According to r2SCAN+rVV10, Li6MgPd12 in R-3 has a theoretical density of 8.30 g/cc, an energy relative to the most stable decomposition products of 57 meV atom⁻¹, an atomization energy per atom of 3.73 eV per atom and a total DOS at the Fermi energy of 0.60 per eV per atom.
According to a photodiode's simulation (drift-diffusion, with HSE06's gap and AMSET on r2SCAN's bands), TlIn3S5 in C2/m has a photodiode 3 dB bandwidth of 0.60 GHz, a bandwidth-efficiency product (BEP) of 0.60 GHz, a photodiode saturation current density of 72.5 A/cm² and a quantum efficiency at a wavelength of 355 nm of 100 %.
At the r2SCAN+rVV10 level, the (201) surface of Ba8CuIn2 in C2/m shows an E_vac − EF of 2.35 eV.
At the r2SCAN+rVV10 level, YCuW2O8 in P2/c shows a volume per atom of 11.9 A^3/atom. As measured, it has a volume of 12.21 Å³/atom (diffraction).
At the r²SCAN level, scheelite scandium vanadate shows a theoretical density of 4.25 g/cc, an energy relative to the most stable decomposition products of 24 meV atom⁻¹ and an atomization energy per atom of 6.46 eV per atom. When ScVO4 (I41/amd) is measured, the density is 3600 kg/m³.
At the r2SCAN+rVV10 level, cadmium selenide(10-10) in P6_222 shows a surface energy of 0.48 J/m^2.
At the HSE level, Mg2OTe in Pmmn (temperature: 300) shows a κL along the highest-κL direction (BTE, HSE06, 300 K) of 5.52 W m-1 K-1, an isotropic average of κl at 300 K in the absence of isotopic disorder (HSE06 Boltzmann transport calculation) of 4.42 W m-1 K-1, a fractional four-phonon scattering rate Γ4/Γ_tot of heat-carrying phonons at 300 K from the HSE06 Boltzmann transport equation (BTE) of 16.4 %, a phonon mean free path at 50% cumulative lattice thermal conductivity at 300 K (BTE, HSE06) of 8.2 nm, a lattice thermal conductivity along the a axis at 300 K from the Boltzmann transport equation with HSE06 of 4.55 W m-1 K-1 and a bb component of the lattice thermal conductivity tensor at 300 K (BTE with HSE06 force constants) of 5.52 W m-1 K-1.
At the G₀W₀@r2SCAN level, rock-salt CaO in Fm-3m shows an electron energy at the onset of rapid impact ionization from G0W0 of 10.72 eV, a calculated G₀W₀ QP energy gap taken as input to the ionization rates of 6.45 eV, an onset energy of fast impact ionization for holes (G0W0) of 15.4 eV and a G0W0 quasiparticle lifetime of electrons 15 eV above the conduction band minimum of 1.20 fs. Experimentally, CaO (Fm-3m) has a band gap of 6.9 eV (direct, from optical data).